{"compound": "LiNbFeSn", "space_group": "F-43m", "system": "-0.5% biaxial strain in the (001) plane", "method": "MGGAC", "calculated energy gap [eV]": 0.87}
{"compound": "RbHg₂ScTe₄", "space_group": "I222", "method": "DSH", "calculated energy gap [eV]": 2.37}
{"compound": "TiSiGe", "space_group": "Amm2", "method": "HISS", "calculated energy gap [eV]": 0.00}
{"compound": "Ni2PtAl3", "space_group": "P3m1", "method": "DFT-PBEsol", "calculated energy gap [eV]": 0.00}
{"compound": "TiMn2Pt", "space_group": "P4/mmm", "system": "spins 90° spiral", "method": "DFT-PBEsol", "calculated energy gap [eV]": 0.00}
{"compound": "monoclinic indium digermanate", "system": "+1.5% shear strain between [001] and [010]", "measured": "unstrained In2Ge2O7 (C2/m): band gap = 4.43 eV", "method": "DFT-HSE06", "calculated energy gap [eV]": 3.89}
{"compound": "C₁₀H₈N₂S₂", "space_group": "P2₁/c", "system": "at 4 GPa", "method": "rVV10", "calculated energy gap [eV]": 2.16}
{"compound": "Sr₂IrPtSi₂", "space_group": "P4̄m2", "system": "+1.8% shear strain between [100] and [001]", "method": "DFT-HSE06", "calculated energy gap [eV]": 0.00}
{"compound": "dinickel silicide", "space_group": "Fm3̄m", "measured": "Ni2Si (Pnma): band gap = 0 eV (metallic, no gap)", "method": "DFT-PBEsol", "calculated energy gap [eV]": 0.00}
{"compound": "PtCoO2", "space_group": "R-3m", "system": "-1.5% uniaxial strain along [0001]", "measured": "unstrained PtCoO2 (delafossite 3R, R-3m): band gap = 0 eV (metallic, no gap)", "method": "AM05", "calculated energy gap [eV]": 0.00}
{"compound": "epsilon-niobium(III) nitride", "space_group": "P6₃/mmc", "system": "at 1.5 GPa", "measured": "NbN (Fm-3m) at ambient pressure: band gap = 0 eV (a metal, no gap)", "method": "PBEsol+SOC", "calculated energy gap [eV]": 0.00}
{"compound": "rocksalt potassium bromide", "system": "+3% uniaxial strain along [111], other dimensions held", "measured": "unstrained KBr (Fm-3m): band gap = 7.6 eV", "method": "DFT-HSE06", "calculated energy gap [eV]": 5.44}
{"compound": "Mg2ZnCdO4", "space_group": "C2/m", "method": "DFT (LDA)", "calculated energy gap [eV]": 1.86}
{"compound": "Au₂Ag₂Sn", "space_group": "C2/c", "method": "DFT-HSE06", "calculated energy gap [eV]": 0.00}
{"compound": "LiH₄PCO₃", "space_group": "P2₁/c", "system": "-2.4% uniaxial strain along [010]", "method": "HSE06+D3(BJ)", "calculated energy gap [eV]": 7.71}
{"compound": "cubic antiperovskite Sr3SiO", "space_group": "Pm-3m", "measured": "Sr3SiO (Pnma): optical gap = 0.84 eV (from a Tauc plot for a direct gap, at room temperature, by diffuse reflectance, on a pressed powder)", "method": "M11-L", "calculated energy gap [eV]": 0.00}
{"compound": "LiCo2IO6", "space_group": "R3", "system": "+1.5% biaxial strain in the (10-10) plane", "method": "DFT-r2SCAN", "calculated energy gap [eV]": 0.65}
{"compound": "Hf₂IrGe₂", "space_group": "P4/mbm", "method": "DFT-PBEsol", "calculated energy gap [eV]": 0.00}
{"compound": "NbWMoSe₆", "space_group": "Cm", "system": "-2% biaxial strain in the (010) plane", "method": "HSE06+D3(BJ)", "calculated energy gap [eV]": 0.00}
{"compound": "V₂WSi₆", "space_group": "C222", "system": "+2% uniaxial strain along [001], other dimensions held", "method": "r2SCAN+SOC", "calculated energy gap [eV]": 0.00}
{"compound": "Ni₃In₂Bi", "space_group": "P6/mmm", "system": "+2.25% biaxial strain in the (0001) plane, other dimensions held", "method": "DFT-PBEsol", "calculated energy gap [eV]": 0.00}
{"compound": "BaYAgSe₃", "space_group": "Cmcm", "system": "-2% biaxial strain in the (001) plane", "method": "DFT-HSE06", "calculated energy gap [eV]": 2.07}
{"compound": "Hg5Se3Te2", "space_group": "Imm2", "system": "at 2 GPa", "method": "DFT-PBEsol", "calculated energy gap [eV]": 0.00}
{"compound": "Na2MnF6", "space_group": "P-31m", "method": "SOGGA11-X", "calculated energy gap [eV]": 7.86}
{"compound": "TaNi₂B₄", "space_group": "Immm", "system": "at 3 GPa", "method": "DFT-HSE06", "calculated energy gap [eV]": 0.00}
{"compound": "NbMo3Se7Te", "space_group": "P3m1", "system": "+2% biaxial strain in the (0001) plane, other dimensions held", "method": "r2SCAN+D3(BJ)", "calculated energy gap [eV]": 0.00}
{"compound": "discandium trisulfide", "space_group": "Fddd", "system": "at 0.5 GPa", "measured": "Sc2S3 (Fddd) at ambient pressure: band gap = 2.8 eV", "method": "DFT-PBEsol", "calculated energy gap [eV]": 0.79}
{"compound": "copper(I) dicyanamide", "space_group": "Pnma", "method": "r2SCAN0", "calculated energy gap [eV]": 5.02}
{"compound": "Ta11W", "space_group": "Cmmm", "system": "+1.5% biaxial strain in the (001) plane", "method": "BEEF-vdW", "calculated energy gap [eV]": 0.00}
{"compound": "Ga₂AlN₃", "space_group": "P3m1", "system": "-2% biaxial strain in the (0001) plane", "measured": "Ga2AlN3 (alloy, P63mc): band gap = 4.09 eV (film, photoluminescence peak)", "method": "GW (G0W0@HSE06)", "calculated energy gap [eV]": 4.47}
{"compound": "ZnPbTe₂", "space_group": "P4/mmm", "method": "DFT-HSE06", "calculated energy gap [eV]": 0.00}
{"compound": "Hf₆CN₂", "space_group": "P3̄1m", "system": "-1.5% biaxial strain in the (10-10) plane, other dimensions held", "method": "DFT-HSE06", "calculated energy gap [eV]": 0.00}